DFT results

When LaNa2BiS4 (P-1) (-3% uniaxial strain along [001]) is calculated with PBEsol, the average volume per atom is 23.7 Å3/atom.
We ran GFN1-xTB (tight binding) on C1 Ge3 Si3 Sn1 (P3m1) and found that its elastic constant C33 is 138.3 GPa, its elastic constant C44 is 27.57 GPa, its isotropic Poisson ratio (VRH) is 0.328, its Vickers hardness (empirical model) is 4.961 GPa, its polycrystalline longitudinal elastic wave velocity vl is 5.448 km s⁻¹ and its polycrystalline transverse sound velocity is 2.756 km s⁻¹.
We ran PBEsol on Pb4 S3 (R-3m) and found that its DOS near EF (about ±0.2 eV) is 0.308 states/eV per atom, its Hill shear modulus is 16.61 GPa, its Young's modulus (Voigt–Reuss–Hill average) is 44.78 GPa, its elastic constant C11 is 66.73 GPa, its elastic constant C12 is 30.55 GPa and its elastic constant C13 is 44.73 GPa.
We ran LDA on B8 AlP (-2.25% (11-20) biaxial strain) and found that its DOS near EF (about ±0.2 eV) is 0.141 states/eV per atom.
We ran r2SCAN+rVV10 on Se4 Ta1 W1 (Cmm2) and found that its average volume per atom is 21.7 Å3/atom.
We ran SOGGA on a sheet of GeSeTe (+0.5% biaxial strain in its plane) and found that its lowest optical phonon frequency at Γ (imaginary shown as negative) is 76.46 1/cm.
We ran r²SCAN on O8 Rb1 S2 V1 (C2/m) (with the lattice vectors of KVS2O8) and found that its avg. NN distance rNN is 1.625 Å and its average distance from the Rb site to its 10 nearest neighbors is 2.966 Å.
We ran HSE06 on AuCuCl6 (R-3) (remark: doubtful) and found that its theoretical band-gap energy is 0.62 eV.
When C1 F2 In2 (R-3m) is calculated with TASK, the theoretical lowest direct band-gap energy E_dir is 0.306 eV.
When C13H16Ru (P-1) is calculated with optB88-vdW, the average volume per atom is 8.3 Å3/atom. As measured, it has a volume of 8.54 Å³/atom (100 K, diffraction).
When F2 In1 Tl1 (Amm2) is calculated with HSE06, the average volume per atom is 23.1 Å3/atom.
When Pt5 Sc1 (P6/mmm) is calculated with PBEsol, the theoretical band-gap energy is 0.00 eV.
When Mn3 Ti1 V6 Zr2 (Immm) (uniaxial [001] strain of +1%, laterally clamped) is calculated with HSE06, the theoretical band-gap energy is 0.00 eV.
When Nb2 O6 Sc1 (P-1) is calculated with r2SCAN-L (remark: doubtful: it includes the strain energy of another functional's geometry), the energy per atom referenced to the P21/c atomic arrangement is 7.145 meV per atom.
When CaGa2Se2Te2 (Cccm) (+3.6% biaxial strain in the (001) plane) is calculated with HSE06, the average volume per atom is 30.4 Å3/atom.
When Cu1 Ir5 (P4/mmm) is calculated with PBEsol, the DOS near EF (about ±0.2 eV) is 0.920 states/eV per atom, the Hill shear modulus is 186.2 GPa, the Young's modulus (Voigt–Reuss–Hill average) is 470.2 GPa, the elastic constant C11 is 643.6 GPa, the elastic constant C12 is 170.2 GPa and the elastic constant C13 is 231.4 GPa.
We ran PBEsol on W2RuPt (P4/mmm) and found that its average volume per atom is 14.8 Å3/atom.
We ran PBEsol on Cs3 O4 Rb1 Rh1 (Cm) and found that its net magnetic moment μ is 0.33 μB/atom.
We ran WC on Ag1 Cr4 Hg1 Se8 (F-43m) (noncollinear tetrahedral spin configuration) and found that its maximum local spin moment is 3.008 μ_B and its total energy with respect to the solution started from parallel spins is 93.84 meV per Cr atom.
When YAu2SnAl (P4/nmm) is calculated with LDA (remark: doubtful: it includes the strain energy of another functional's geometry), the ΔHf is -0.67 eV per atom.
We ran r2SCAN+rVV10 on Ir1 Mn3 Ni2 Si6 (C2/m) and found that its average volume per atom is 11.0 Å3/atom.
When Zn6Hg2S6TeSe (Imm2) (+1.6% biaxial strain in the (001) plane, other dimensions held) is calculated with PBEsol, the theoretical lowest direct band-gap energy E_dir is 0.536 eV.
We ran PBEsol on Hf3 O8 Zr1 (P-42m) and found that its unit cell dimension a is 5.036 Å, its lattice parameter c is 5.142 Å, its ρ_calc is 9.610 g/cm^3 and its avg. NN distance rNN is 2.057 Å.
When Mg2Zn3S4Te (R3m) is calculated with LDA, the ΔHf is -0.98 eV per atom.
When Ga2 Se4 Te1 (I4/m) ([001] axis strained uniaxially by +2%) is calculated with PBEsol, the effective mass of electrons is 0.19 mₑ.
We ran r²SCAN on Hf1 Rh5 (Cmmm) (+0.5% (001) biaxial strain) and found that its average volume per atom is 14.7 Å3/atom.
We ran HSE06 on Cd1 Hg3 Te4 (I-42m) and found that its theoretical lowest direct band-gap energy E_dir is 0.297 eV.
When Co1 Mo1 Ti1 Zr1 (P4mm) is calculated with r²SCAN (remark: doubtful: it includes the strain energy of another functional's geometry), the ΔHf is -0.14 eV per atom.
When Ba2 O1 Te1 (P4/nmm) is calculated with HSE06, the average volume per atom is 32.1 Å3/atom. Measurements on it find a volume of 31.49 Å³/atom (200 K, diffraction).
When LaLu2TaO7 (Cmcm) (+1.5% biaxial strain in the (001) plane) is calculated with r²SCAN, the average volume per atom is 13.7 Å3/atom.
We ran PBEsol on Ga1 Mg1 Pd2 (Fm-3m) and found that its K0 is 137 GPa.
We ran HSE06@PBE on ZnS (P63mc) (+2% biaxial strain in the (0001) plane) and found that its theoretical band-gap energy is 3.06 eV. In experiments on unstrained ZnS (phase not stated), the band gap is 3.7 eV (0 K).